First-principles data

crystal; space group; system; measured; functional; result
orthorhombic Zn2TiO4; Imma; on the lattice of Zn2HfO4; unstrained Zn2TiO4 (cubic inverse spinel, Fd-3m): optical gap = 3.56 eV (direct Tauc plot, phase assigned within multiphase powder, diffuse reflectance Tauc plot); HSE06; calculated minimum direct energy gap 3.618 eV
orthorhombic Sb2Se3; Fdd2; -; Sb2Se3 (phase not stated): smallest direct gap = 1.17 eV (polycrystal, stoichiometric); HSE06; calculated minimum direct energy gap 1.190 eV
tetragonal MgHgZn2Te4; P-4m2; -; -; TASK; calculated minimum direct energy gap 1.858 eV
hexagonal Mg3ZnO4; P-6m2; -; -; DSH; calculated minimum direct energy gap 6.040 eV
tetragonal NaCdPO4; I-4; +3% biaxial strain in the (100) plane, other dimensions held; -; DD-RSH-CAM; calculated minimum direct energy gap 8.158 eV
trigonal AlBP2; P3m1; +0.5% uniaxial strain along [1-100]; -; PBE0-1/3; calculated minimum direct energy gap 3.276 eV
ScAlN2; R3m; +3% biaxial strain in the (0001) plane, other dimensions held; -; WC; calculated minimum direct energy gap 2.959 eV
Mg3NSb; Pm-3m; at 5 GPa; Mg3NSb (Pm-3m): smallest direct gap = 1.3 eV (film, 295 K, optical absorption onset); HSE06; calculated minimum direct energy gap 1.577 eV
trigonal Mg3STe2; P-3m1; -; -; HSE06; calculated minimum direct energy gap 1.998 eV
tetragonal RbHI2; I4/mcm; -; -; sX-LDA; "calculated minimum direct energy gap 4.434 eV; reciprocal of the direction-averaged inverse hole effective mass 0.743 m_e"
hexagonal CsYTe2; P63/mmc; -; -; DD-r2SCANH; calculated minimum direct energy gap 3.208 eV
monoclinic Sc2SiGeO7; Cm; -2.25% biaxial strain in the (001) plane; -; MN12-SX; calculated minimum direct energy gap 6.849 eV
Rb2LiIrI6; P-3m1; at 4 GPa; -; GGA-PBEsol; calculated minimum direct energy gap 1.046 eV
monoclinic AuNO2F6; P2/m; at 0.5 GPa; -; B3LYP; calculated minimum direct energy gap 4.371 eV
tetragonal BeSO4; I-4; at 1.5 GPa; -; GW (G0W0 from PBEsol); calculated minimum direct energy gap 10.73 eV
tetragonal Pb6CdSe7; I4/mmm; -; -; HSE06; calculated minimum direct energy gap 0.944 eV
SrCd3O4; Pm-3m; -; -; HISS+SOC; calculated minimum direct energy gap 2.653 eV
zinc-blende BP; -; -; BP (F-43m): smallest direct gap = 4.25 eV (film, photo- and electroreflectance); r2SCAN+D4; calculated minimum direct energy gap 3.663 eV
tetragonal In4AsPSb2; I-4; +1% uniaxial strain along [001]; -; r2SCAN+D3(BJ)-ATM; calculated minimum direct energy gap 0.299 eV
LiNbO3-type ZnSnO3; R3c; -; band gap = 3.4 eV; WC; calculated minimum direct energy gap 1.331 eV
hexagonal BaPdO3; P6322; -; -; HSE06; "calculated minimum direct energy gap 3.544 eV; reciprocal of the direction-averaged inverse hole effective mass 2.204 m_e"
Mg7Se2Te5; R3m; +3.6% shear strain between [11-20] and [0001]; -; PBEsol+D3(BJ); calculated minimum direct energy gap 1.867 eV
trigonal Mg2CdZn3Te6; P3m1; -; -; DD-r2SCANH; calculated minimum direct energy gap 2.473 eV
ramsdellite-type TiO2; -; -1.2% biaxial strain in the (100) plane; unstrained TiO2 (anatase, I41/amd): smallest direct gap = 3.98 eV (experiment quoted from earlier work); DD-RSH-CAM; calculated minimum direct energy gap 5.402 eV
monoclinic Rb2GeSeTe; P21/m; -; -; GGA-PBEsol; calculated minimum direct energy gap 1.213 eV
hexagonal ZnTe; P63mc; at 0.5 GPa; ZnTe (P63mc): band gap = 2.3 eV (nanostructure, micro-photoluminescence of single nanowires at room temperature); HSE06; calculated minimum direct energy gap 2.306 eV
cubic Be4Se3O; P-43m; -2% uniaxial strain along [110]; -; HSE06; calculated minimum direct energy gap 2.476 eV
monoclinic Cu2CdSnS2Se2; C2; -0.75% biaxial strain in the (001) plane; -; M06-2X; calculated minimum direct energy gap 3.687 eV
monoclinic CdBiS2I; C2/m; on the lattice of MgBiS2I; -; HSE06; calculated minimum direct energy gap 2.470 eV
tetragonal CsLiMgTe2; I-4m2; -; -; HSE06; calculated minimum direct energy gap 3.304 eV
orthorhombic AlGa2NAs2; Imm2; +1.5% uniaxial strain along [100]; -; M08-SO; calculated minimum direct energy gap 2.659 eV
trigonal RaP2O6; P-31m; -; -; DSH; calculated minimum direct energy gap 8.253 eV